DFT results

Q: What does G0W0 from HSE06 with spin-orbit coupling give for HfAsSe (Immm) (start: HSE06)?
A: The G₀W₀ margin of the topological class is 0.17 eV, the E_inv (G0W0, negative for inverted bands) is -0.17 eV and the persistent inversion energy in the single-shot GW approximation is -0.17 eV.

Q: What does HSE06 hybrid DFT give for monoclinic aluminium phosphate (C2/m)?
A: The calculated min. direct gap is 7.46 eV.

Q: What does r2SCAN meta-GGA give for rhombohedral NiCo3Cr6Si2C2 (R-3m)?
A: The maximum atomic magnetic moment μ_max is 1.76 μ_B, the μ_0M is 0.00 T, the magnitude of the spin polarization at the Fermi level is 0.00 % and the E(lowest non-FM order) − E(FM) is -46 meV per magnetic atom.

Task: estimate the r2SCAN meta-GGA result for orthorhombic Mn2Ba2O5 (Ama2).
Answer: modulus of elasticity in shear 60 GPa and modulus of elasticity in tension 150 GPa

Q: What does HSE06 hybrid DFT give for tetragonal K2SeI6 (I4/m)?
A: The calculated electronic band gap is 1.77 eV.

Task: estimate the r2SCAN+rVV10 result for orthorhombic BiSn2Al (Pmn2_1).
Answer: formation energy per atom 0.02 eV per atom

Task: estimate the r2SCAN meta-GGA result for tetragonal FeNbC (P4/nmm).
Answer: maximum atomic magnetic moment μ_max 2.67 μ_B, μ_0M 0.00 T, magnitude of the spin polarization at the Fermi level 0.00 % and E(lowest non-FM order) − E(FM) -5 meV per magnetic atom

Q: What does r2SCAN meta-GGA give for tetragonal SnCuV2 (I4/mcm)?
A: The volume per atom is 15.9 Å^3/atom.

Q: What does r2SCAN meta-GGA give for the (11-20) surface of hexagonal LaLiGe (P6_3mc)?
A: The surface energy σ is 0.91 J/m².

Q: What does r2SCAN+rVV10 give for monoclinic SnSc2O4 (P2_1/c)?
A: The formation energy per atom is -3.16 eV per atom.

Q: What does r2SCAN meta-GGA give for rhombohedral GaLaO2 (R-3m)?
A: The formation energy per atom is -2.70 eV per atom.

Task: estimate the r2SCAN meta-GGA result for orthorhombic BeB2N2 (Pnnm).
Answer: calculated electronic band gap 0.75 eV

Q: What does r2SCAN meta-GGA give for orthorhombic NiBaTe2 (Cmcm)?
A: The volumetric mass density is 5.72 g/cm^3, the E_coh is 3.78 eV per atom and the density of states at the Fermi level is 0.12 per eV per atom.

Task: estimate the r2SCAN meta-GGA result for hexagonal Zr3ScB8 (P6/mmm).
Answer: net magnetic moment μ 0.00 μ_B/atom

Task: estimate the r2SCAN meta-GGA result for hexagonal RuCrSrBaO6 (P6_3mc).
Answer: volume per atom 12.7 Å^3/atom

Q: What does r2SCAN meta-GGA give for PdTe2 (Pa-3)?
A: The K_0 is 76 GPa.
Experimentally, PdTe2 (trigonal layered CdI2-type, P-3m1) has a bulk modulus of 62.9 GPa (powder, 300 K, high-pressure XRD).

Q: What does r2SCAN+U give for monoclinic Mn8Li3O16 (Pm) (element: Li)?
A: The mean binding energy E_b of the Li atoms is 4.33 eV, the average open-circuit voltage (OCV) for full lithium removal is 4.33 V, the volume change upon lithium uptake relative to the lithium-free structure is 5.0 % and the decomposition energy after full lithium extraction (negative if stable) is 131 meV per atom.

Q: What does r2SCAN meta-GGA give for the (111) surface of orthorhombic manganese orthosilicate (Fddd)?
A: The surface energy σ is 0.72 J/m².

Q: What does G0W0 from r2SCAN give for tetragonal silica (I-42d)?
A: The calculated direct–fundamental quasiparticle gap difference (G₀W₀, electron–hole interaction neglected) is 0.00 eV.

Task: estimate the r2SCAN+rVV10 result for tetragonal Cu2LaSb2 (P4/nmm) (spin polarization neglected).
Answer: formation energy per atom -0.58 eV per atom

Task: estimate the AFQMC on cohesion (with the RPA's size correction) result for orthorhombic AlBeAsTe (Pmn2_1).
Answer: AFQMC atomization energy per atom 3.69 eV per atom and ratio of the correlation contribution to the total cohesive energy 38 %

Q: What does r2SCAN meta-GGA give for hexagonal Zr7C2 (P6_3/mmc)?
A: The net magnetic moment μ is 0.00 μ_B/atom.

Q: What does r2SCAN+rVV10 give for monoclinic Ru2CuOI6 (C2/m)?
A: The volume per atom is 29.0 Å^3/atom.

Task: estimate the HSE06 hybrid DFT result for monoclinic iron(II) oxide (C2/c).
Answer: formation energy per atom -1.53 eV per atom
Experimentally, FeO (Fm-3m) has a formation enthalpy of -1.41 eV/atom (powder, tabulated thermochemical value).